Calculations on B2PN (P-4m2) (-2.4% biaxial strain in the (001) plane) with DFT-PBEsol yield an a of 2.817 angstrom, a c of 4.181 angstrom, a ρ of 3.334 g/cm³, a nearest-neighbor distance averaged over all atoms of 1.704 angstrom, a shortest bond length from N to its first coordination sphere of 1.647 angstrom and a longest N bond length in the first coordination shell of 1.647 angstrom. With CHGNet 0.3.0 (machine-learned potential), we obtain for ordered Zr0.5Ti0.5Si (Pmc2_1, #26) (uniaxial strain ∥ [100]: -2%) a total energy per atom referenced to zero strain of 1.534 meV atom⁻¹ and a tension-positive uniaxial stress of -1.619 GPa. Calculations on ZrTi6N7 (R-3m, #166) (P = 10 GPa) with DFT-PBE yield a cell volume per atom of 9.6 A^3/atom. With SevenNet-l3i5 (machine-learned potential), we obtain for Heusler AuAgZn2 a lowest optical-branch frequency at the BZ center (negative for an imaginary mode) of 82.11 cm-1. Calculations on MnGa4 (Im-3m) (-3% uniaxial strain along [110]) with DFT-PBE yield a ρ of 6.359 g/cm³, a nearest-neighbor distance averaged over all atoms of 2.414 angstrom, a shortest bond length from Ga to its first coordination sphere of 2.391 angstrom, a longest Ga bond length in the first coordination shell of 2.448 angstrom and a mean transverse strain ε_trans of 0.736 %. With DFT-r2SCAN, we obtain for InBAl2Sb4 (Pm, #6) (remark: doubtful: the gap is so narrow that the bands may be inverted) a harmonic mean of the directional hole effective masses of 0.120 m_e. With TPSS, we obtain for BaAs2 (P6/mmm, #191) a heat of formation of -0.84 eV per atom. With PBE+D3(BJ), we obtain for ordered PtS0.5Se1.5 (P2/m, #10) (uniaxial strain ∥ [010]: -3%) (remark: doubtful: the average over energy may be far from the value at the Fermi level itself, and can even change the other way) a density of states N(E) averaged over approximately EF ± 0.4 eV of 0.226 states/eV per atom. Calculations on rock-salt TiN (Fm-3m) with r²SCAN+rVV10 yield a cell volume per atom of 9.4 A^3/atom. Experiment gives it a volume of 9.49 Å³/atom (diffraction). With PET-OMat-S (machine-learned potential), we obtain for ordered CsGeCl1.5Br1.5 (P-4m2, #115) a cell volume per atom of 33.1 A^3/atom. Calculations on BaCaOS (R3m) with revTPSS (remark: doubtful: it includes the strain energy of another functional's geometry) yield a heat of formation of -2.32 eV per atom. With MACE-MPA-0 (machine-learned potential), we obtain for In2AlAsSb2 (P3m1, #156) a cell volume per atom of 31.7 A^3/atom.